First-principles data

crystal & symmetry & system & method & remark & result & observed \\
\hline
Li2Mg2AsP & P-4m2 & 2 + 2 superlattice & GGA-PBEsol & - & mean κ_lat (T = 300 K) 6.299 W/(m·K); κ_lat ⊥ c at 300 K 6.903 W/(m·K); c-axis κ_lat at 300 K 5.090 W/(m·K); average κL at 300 K (isotopically pure) 6.399 W/(m·K) & - \\
ordered In0.2Ga0.4Al0.4As & No. 44 & - & r²SCAN & - & directionally averaged hole effective mass (harmonic mean) 0.192 m_0 & - \\
Ca6InGaO2 & Fm-3m & at 1 GPa & HSE & without LO-TO splitting & top zone-centre optical mode 340 cm^-1 & - \\
Cd4Bi & No. 164 & at the lattice parameters of In4Bi & PET-OMat-S (machine-learned potential) & without LO-TO splitting & top zone-centre optical mode 74 cm^-1 & - \\
Pd3Ag & Pm-3m & -0.75% biaxial strain in the (001) plane & HSE & - & average DOS within approximately ±0.2 eV of the Fermi level 0.748 states/eV per atom; strain energy Es 0.424 meV per atom; half-trace of the in-plane stress tensor (compression negative) -0.798 GPa & - \\
Mg3AgAl3Ge2 & No. 189 & - & PET-MAD-S 1.6 (machine-learned potential) & - & bulk modulus B 69 GPa & - \\
Hf2PdSi2 & Immm & at 4.5 GPa & HSEsol & - & average DOS within approximately ±0.2 eV of the Fermi level 0.387 states/eV per atom & - \\
rhombohedral LaFeO3 & - & +1.2% equibiaxial strain in (0001) & AM05 & - & average DOS within approximately ±0.2 eV of the Fermi level 0.579 states/eV per atom; spin polarisation in the vicinity of the Fermi level -50.15 %; maximum local spin moment 3.275 Bohr magnetons & unstrained LaFeO3 (orthorhombic perovskite, Pnma): ordered moment 4.6 μB (for Fe) \\
Ga6AsP2Sb3 & No. 12 & - & PET-OMAD-S (machine-learned potential) & - & bulk modulus B 68 GPa & - \\
Ag2ZnGeTe4 & I-4 & - & PBEsol+D3(BJ) & doubtful: it includes the strain energy of another functional's geometry & formation enthalpy -0.01 eV atom⁻¹ & - \\
Zr2ZnN & No. 166 & - & PET-MAD-S 1.6 (machine-learned potential) & without LO-TO splitting & top zone-centre optical mode 507 cm^-1 & - \\
SnPb2CGe2 & No. 119 & - & OFR2 & - & average DOS within approximately ±0.2 eV of the Fermi level 0.260 states/eV per atom & - \\